First-principles data

* Hf3Zr3Mo4N6S8Br6 [P3]: DFT-r2SCAN total magnetic moment per atom 0.00 μ_B/atom
* Gd3NTe3(0 1 1) surface [P21/c]: r2SCAN+rVV10 surface energy γ 0.78 J m⁻²
* Zr4Mn3Fe2Ni2Ru [Amm2]: DFT-r2SCAN D_calc 7.88 g/cc, formation energy with respect to competing phases 100 meV/atom, cohesive energy 5.02 eV atom⁻¹, D(EF) 0.82 per eV per atom
* Sn2GeS3 [Pnma]: r2SCAN+rVV10 D_calc 4.79 g/cc, formation energy with respect to competing phases 13 meV/atom, cohesive energy 3.78 eV atom⁻¹
* digallium trisulfide [I41/amd]: DFT-r2SCAN volume 19.5 Å³ per atom [experiment: Ga2S3 (Cc): volume 21.34 Å³/atom (294 K, diffraction)]
* G-phase Fe6Ni16Si7(1 0 0) surface: DFT-r2SCAN surface energy γ 2.22 J m⁻²
* Ac2SnO(1 5 0) surface [Cmcm]: DFT-r2SCAN surface energy γ 0.73 J m⁻²
* CsZr3Te2 [Cmcm]: rev-vdW-DF2 computed band gap 0.00 eV
* thallium fluorosilicate [P-3m1]: DFT-r2SCAN K0 31 GPa
* LaYCu4 [Immm]: DFT-r2SCAN D_calc 6.88 g/cc, cohesive energy 4.15 eV atom⁻¹, D(EF) 0.535 per eV per atom
* Zr6In4C3H2 [P3m1]: DFT-r2SCAN volume 17.0 Å³ per atom
* Li2Fe2O3(2 0 1) surface [C2]: r2SCAN+U+rVV10 surface energy γ 0.87 J m⁻²
* Cu2MgHfO4 [Pnnm]: DFT-r2SCAN volume 12.5 Å³ per atom
* Ba3Sc2Te2O12(0 0 1) surface [P-4m2]: DFT-r2SCAN surface energy γ 1.11 J m⁻²
* MgIr2Al [Fm-3m], (210) surface: DFT-r2SCAN workfunction 4.27 eV
* Rb4BeNb2Te8 [P-1]: r2SCAN+rVV10 computed band gap 1.11 eV